compound; space group; system; theory; mean atomic volume [A^3/atom]; experiment
BaCa3H4N4; I4mm; -; r2SCAN; 13.2; -
fluorite-type CoSi2; -; -2% strain applied along the [111] axis; r2SCAN-L; 12.5; unstrained CoSi2 (Fm-3m): volume = 12.87 Å³/atom (diffraction)
Si7C; Pmm2; -1.6% strain applied along the [100] axis; PBEsol; 17.0; -
LaSeO; Cmce; -; r2SCAN; 21.0; -
Sr4TeSe3; Pmmm; -; r2SCAN+D3(BJ); 32.0; -
BeCdO2; Pmn21; -; N12; 10.1; -
TiNBr; R-3m; -3% strain applied along the [11-20] axis; r2SCAN+D3(BJ); 15.9; unstrained TiNBr (Pmmn): volume = 18.26 Å³/atom (diffraction)
Na3LuBrCl5; P1; -; r2SCAN; 26.7; -
KNCO; R3m; -; PBEsol; 19.6; -
Mn3Rh; Pm-3m; -; PBEsol; 11.2; -
tetragonal GeS2; I-42d; -; PET-OMat-S (machine-learned potential); 25.6; volume = 22.88 Å³/atom (diffraction)
In2AlGaTe4; Cm; -; PBEsol; 29.5; -